First-principles data

We ran PBE+D3(BJ) on orthorhombic SnSe<sub>2</sub> in No. 72 (+1% uniaxial strain along [100]) and found that its computed E<sub>g</sub> (direct) is 1.381 eV. When unstrained SnSe2 (CdI2 type, P-3m1) is measured, the smallest direct gap is 1.62 eV (single crystal, 300 K, forbidden direct transitions, optical absorption edge).
When Y2CdSe4 in Fd-3m (at 0.5 GPa) is calculated with RPBE, the computed E<sub>g</sub> (direct) is 0.633 eV.
When rhombohedral ordered AlP<sub>0.75</sub>As<sub>0.25</sub> in No. 160 (-3% uniaxial strain along [1-100]) is calculated with DFT (LDA), the computed E<sub>g</sub> (direct) is 2.011 eV.
We ran PBE0 on tetragonal Cu<sub>2</sub>HgSiSe<sub>4</sub> in No. 82 (at 4 GPa) and found that its computed E<sub>g</sub> (direct) is 2.071 eV.
We ran HSE06@PBE on rhombohedral ordered ZnSn<sub>0.5</sub>Ge<sub>0.5</sub>O<sub>3</sub> in No. 146 (+0.8% biaxial strain in the (10-10) plane) and found that its computed E<sub>g</sub> (direct) is 3.125 eV.
When Ga2PAs in P3m1 is calculated with HSE06@PBE, the computed E<sub>g</sub> (direct) is 1.427 eV. When GaP0.5As0.5 (alloy, F-43m) is measured, the smallest direct gap is 2.04 eV (polycrystal, 1e+17 carriers per cm³, 300 K, electroreflectance).
We ran WC on wurtzite BeTe (-2.25% biaxial strain in the (0001) plane, other dimensions held) and found that its computed E<sub>g</sub> (direct) is 3.014 eV. Experiment gives unstrained BeTe (F-43m) a smallest direct gap of 4.2 eV.
When tetragonal ordered Hf<sub>0.5</sub>Ti<sub>0.5</sub>S<sub>2</sub> in No. 119 (+1% biaxial strain in the (100) plane) is calculated with DFT-r2SCAN (remark: doubtful: the gap is so narrow that the bands may be crossed or inverted), the computed E<sub>g</sub> (direct) is 0.603 eV.
When In3AlP4 in Cm (-2.4% uniaxial strain along [001]) is calculated with WC, the computed E<sub>g</sub> (direct) is 0.958 eV. Experiment gives In3AlP4 (alloy, P63mc) a band gap of 2.05 eV (nanostructure, 300 K, cathodoluminescence).
We ran DFT-HSE06 on TiGe in F-43m and found that its computed E<sub>g</sub> (direct) is 0.719 eV.
We ran PBE0 on Li2ZnHfH8 in P-1 (at 5 GPa) and found that its computed E<sub>g</sub> (direct) is 3.916 eV.
When monoclinic HfSSe in No. 11 is calculated with PBE+D3(BJ), the computed E<sub>g</sub> (direct) is 0.739 eV.
When orthorhombic TiGeO<sub>4</sub> in No. 65 is calculated with GW (G0W0 from PBEsol), the computed E<sub>g</sub> (direct) is 2.809 eV.
We ran DFT-PBE on CsLaZr2O6 in Amm2 (-3% uniaxial strain along [010]) and found that its computed E<sub>g</sub> (direct) is 3.391 eV.
We ran HSE06@PBE on a two-dimensional structure of ordered Sn<sub>0.5</sub>Ge<sub>0.5</sub>S<sub>2</sub> and found that its computed E<sub>g</sub> (direct) is 1.893 eV.
When tetragonal perovskite KNbO<sub>3</sub> is calculated with GW (G0W0 from LDA), the computed E<sub>g</sub> (direct) is 3.869 eV.